First-principles data

- SrSiO3 in Pnma, no. 62: r2SCAN cell volume per atom 14.5 Å3/atom; vs measured: SrSiO3 (C2/c): volume = 14.92 Å³/atom (293 K, diffraction)
- Zr2LiN3 in Immm, no. 71: r2SCAN cell volume per atom 11.7 Å3/atom
- InGeAsSe in P-3m1: r2SCAN+rVV10 ΔHf -0.31 eV/atom
- NiSnS in P213: PBE calculated electronic band gap 0.00 eV
- cubic double perovskite CrAgCs2Br6: r2SCAN+U site magnetic moment (max.) 3.00 μB, magnetic polarization J 0.00 T, energy of the lowest non-ferromagnetic order relative to the ferromagnetic state -8 meV per magnetic atom
- Li2CaSi in P63/mmc: r2SCAN net spin moment 0.00 μB/atom
- double perovskite ScKRb2F6 in Fm-3m, no. 225: HSE06 calculated electronic band gap 8.53 eV
- K4MgP2 in R-3m: r2SCAN+rVV10 cell volume per atom 35.9 Å3/atom
- Fe2CoGeO6 in R3, no. 146, transition: Curie: r2SCAN+U fit to orders Curie–Weiss temperature ΘCW from exchange parameters fitted to magnetic orderings -232 K
- BaLa2MnSe5 in I4/mcm: r2SCAN+rVV10 net spin moment 0.00 μB/atom
- Pd5Gd2Se2S6 in C222, no. 21: r2SCAN ρ 6.57 g/cm³, energy above the lowest-energy combination of other phases 38 meV/atom, cohesive energy Ec 4.46 eV/atom
- MoFeO4 in P-1, no. 2: r2SCAN+U minimum of the donor d character at the valence band edge and the acceptor d character at the conduction band edge 64 %